PBEsol run on monoclinic Al2SSe2 (Cc, No. 9) finished: ΘD (elastic) = 289.1 K
PBEsol run on rhombohedral LaBiGa2O6 (R3, No. 146) finished: ΘD (elastic) = 436.9 K
PBEsol run on SrCoO6Cl (P312) finished: ΘD (elastic) = 539.3 K
PBEsol run on monoclinic MgPb2SnSe2S2 (P2/m, No. 10) finished: ΘD (elastic) = 244.2 K
PBEsol run on rhombohedral CdLuAsS (R3m, No. 160) finished: ΘD (elastic) = 149.8 K
PBEsol run on monoclinic Se (elemental selenium) (C2, No. 5) finished: ΘD (elastic) = 217.4 K; vs experimental value: Se (phase not stated): Debye temperature = 150 K (calorimetric, Debye fit near T/theta = 0.3)
PBEsol run on LiInSe2 (P-4m2) finished: ΘD (elastic) = 197.4 K; vs experimental value: LiInSe2 (Pna21): Debye temperature = 265 K (calorimetric, adiabatic microcalorimetry from 2 K)
r2SCAN run on MgPbP2 (I-42d) finished: ΘD (elastic) = 261.4 K